When NiO (Fm-3m) is measured, the ordered moment is 1.93 μB (for Ni). PBE predicts that zinc-blende NiO (F-43m) has a density of states within about 0.2 eV of the Fermi energy of 0.906 states/eV per atom, an average vF of 2.454 10⁵ m/s, a spin polarisation in the vicinity of the Fermi level of -50.53 % and a maximum local spin moment of 1.429 μB. PBEsol gives KTiOSe (Pmm2) (+1.5% biaxial strain in the (100) plane) an atomic volume of 23.6 Å³ per atom. SevenNet-0 (machine-learned potential) predicts that Zn5MgTe6 (R3, rhombohedral) has a lowest zone-center optical phonon frequency (negative if imaginary) of 42.91 cm⁻¹. Experimentally, unstrained TiO2 (P42/mnm) has a volume of 10.38 Å³/atom (diffraction). PBEsol gives TiO2 (Fd-3m) (+1.2% biaxial strain in the (001) plane) an atomic volume of 24.3 Å³ per atom. r²SCAN gives TiVC2 (P4/mmm) a density of states within about 0.2 eV of the Fermi energy of 0.418 states/eV per atom and an average vF of 4.504 10⁵ m/s. PET-OMat-S (machine-learned potential) gives NbYC2 (R-3m, rhombohedral) an atomic volume of 13.3 Å³ per atom. PBE0@PBE gives Y3AlN4 (Cmmm) (Cmmm order) a computed band gap of 2.15 eV. As measured, BaTiO3 (Pm-3m) at ambient pressure has a volume of 12.86 Å³/atom (diffraction). rigid-ion Morse (force field) gives cubic BaTiO3 (Pm-3m) (at 4 GPa, started as Pm-3m) an atomic volume of 12.5 Å³ per atom. MACE-MPA-0 (machine-learned potential) predicts that TaPb2ScO6 (Pmm2, orthorhombic) (+2% uniaxial strain along [001]) has an atomic volume of 14.4 Å³ per atom. PBE0@PBE gives GeIn3SbSe7 (P3m1) a computed Eg^dir of 1.404 eV. PBEsol gives Cd4Sc (I4/m, tetragonal) (-3% uniaxial strain along [001], other dimensions held) an average distance from each atom to its closest neighbor of 2.936 Å, a min. Sc–1NN distance of 3.036 Å and a largest Sc–ligand distance in the first coordination shell of 3.116 Å. PET-OMat-S+D3(BJ) (machine-learned potential) predicts that MgBaK2P2O8 (P-3m1, trigonal) (-1.5% biaxial strain in the (0001) plane) has an atomic volume of 13.0 Å³ per atom.